When ZnTe (F-43m) is measured, the band gap is 2.25 eV (sphalerite, at Γ). According to GGA-PBE, ZnTe in F-43m has a calculated minimum vertical band gap of 1.352 eV.
At the HSE06@PBE level, tetragonal InHF2 in No. 123 (-2.4% biaxial strain in the (001) plane, other dimensions held) shows a calculated minimum vertical band gap of 4.167 eV.
At the HSE06@PBE level, monoclinic ordered Sn0.5Ge0.5S2 in No. 10 (+2.25% shear strain between [010] and [001]) shows a calculated minimum vertical band gap of 1.765 eV.
At the B3LYP level, cubic ordered Sn0.375Si0.625 in No. 215 (-2.4% uniaxial strain along [111]) (remark: doubtful: the step to a band edge, which was taken from another method's bands, may not hold here) shows a calculated minimum vertical band gap of 1.497 eV.
According to GW (G0W0 from PBE), tetragonal GeSi5 in No. 119 (-2.25% biaxial strain in the (001) plane) has a calculated minimum vertical band gap of 1.240 eV.
According to HSE06, rhombohedral YAlO3 (yttrium orthoaluminate) in No. 167 has a calculated minimum vertical band gap of 6.864 eV.
In experiments on unstrained SnSe2 (CdI2 type, P-3m1), the smallest direct gap is 1.62 eV (single crystal, 300 K, forbidden direct transitions, optical absorption edge). At the GW (G0W0 from PBE) level, 1T-tin diselenide in No. 164 (-1.2% biaxial strain in the (0001) plane) shows a calculated minimum vertical band gap of 1.684 eV.
When W0.5Mo0.5S2 (alloy, P63/mmc) at ambient pressure is measured, the smallest direct gap is 1.92 eV (80 K, reflectance). According to PBE+rVV10L, orthorhombic ordered W0.5Mo0.5S2 in No. 51 (at 2 GPa) has a calculated minimum vertical band gap of 1.342 eV.
According to GGA-PBE, tetragonal ordered Cs0.5Li0.5PbCl3 in No. 123 (at 4.5 GPa) has a calculated minimum vertical band gap of 2.223 eV.
According to PBE0, orthorhombic VNbTa2O10 in No. 38 has a calculated minimum vertical band gap of 4.133 eV.
According to LDA, tetragonal ordered AlP0.4As0.6 in No. 119 (+2% uniaxial strain along [100]) has a calculated minimum vertical band gap of 1.352 eV.
According to r2SCAN+D3(BJ), orthorhombic HgSrPBr in No. 25 has a calculated minimum vertical band gap of 1.121 eV.
At the HSE06 level, Sn8S7Se in Fmm2 (on the lattice of Pb8S7Se) (remark: doubtful) shows a calculated minimum vertical band gap of 1.423 eV.
At the PBE+D3(BJ) level, hexagonal AlB7N8 in No. 187 shows a calculated minimum vertical band gap of 2.712 eV.
At the B3LYP level, trigonal ordered Sc0.5In0.25Ga0.25N in No. 156 (on the lattice of Sc2InAlN4) shows a calculated minimum vertical band gap of 2.847 eV.
According to HSE06, CSi2O6 in C2 has a calculated minimum vertical band gap of 8.239 eV.
At the HSE03 level, PbFe2TiO6 in R3 (on the lattice of PbFe2SnO6) shows a calculated minimum vertical band gap of 2.383 eV and a largest local spin magnetic moment μ_spin of 4.147 Bohr magnetons.
At the HSE06 level, tetragonal ordered BaZr0.5Ti0.5O3 in No. 123 (-1% uniaxial strain along [001]) shows a calculated minimum vertical band gap of 3.829 eV.
At the HSE06@PBE level, cubic Au3Y3Sb4 in No. 220 (-1.2% biaxial strain in the (001) plane) shows a calculated minimum vertical band gap of 1.104 eV.
At the HSE06@PBE level, cubic PbClI in No. 216 shows a calculated minimum vertical band gap of 3.620 eV.
According to HSE06+D4, monoclinic GaIn2PAs2 in No. 8 (+2% biaxial strain in the (001) plane, other dimensions held) (remark: doubtful: the step to a band edge, which was taken from another method's bands, may not hold here) has a calculated minimum vertical band gap of 0.682 eV.
At the PBE0 level, Pb4GeSeTe4 in R3m shows a calculated minimum vertical band gap of 1.311 eV.
According to HSE06@PBE, tetragonal AlGa2P3 in No. 119 (+2% biaxial strain in the (110) plane) has a calculated minimum vertical band gap of 2.510 eV.
At the GW (G0W0 from LDA) level, tetragonal LiKTe in No. 129 shows a calculated minimum vertical band gap of 3.651 eV.
As measured, Mg0.5Zn0.5O (alloy, P63mc) has a band gap of 4.5 eV (film). According to LDA, rhombohedral ordered Mg0.5Zn0.5O in No. 160 has a calculated minimum vertical band gap of 1.569 eV.
At the HSE06@PBE level, monoclinic Al2Ga6NP7 in No. 6 (+1.6% biaxial strain in the (100) plane, other dimensions held) shows a calculated minimum vertical band gap of 1.387 eV.
According to revPBE+D3(BJ), orthorhombic HgZnPbTe3 in No. 44 has a calculated minimum vertical band gap of 0.983 eV.
According to GGA-PBE, trigonal YScO3 (yttrium scandate) in No. 156 (on the lattice of InScO3) has a calculated minimum vertical band gap of 4.232 eV.
According to HSE06@PBE, tetragonal SnHfSr2O6 in No. 87 (+1.5% biaxial strain in the (001) plane) has a calculated minimum vertical band gap of 5.770 eV.
According to GGA-PBEsol, monoclinic ordered Hf0.5Zr0.5O2 in No. 4 (+2.4% biaxial strain in the (001) plane) has a calculated minimum vertical band gap of 4.082 eV.
At the GGA-PBE level, monoclinic Au2AsPO8 in No. 5 shows a calculated minimum vertical band gap of 1.729 eV.
At the GGA-PBE level, tetragonal ordered YTa0.5Nb0.5O4 in No. 115 (-1.5% biaxial strain in the (100) plane, other dimensions held) shows a calculated minimum vertical band gap of 2.485 eV.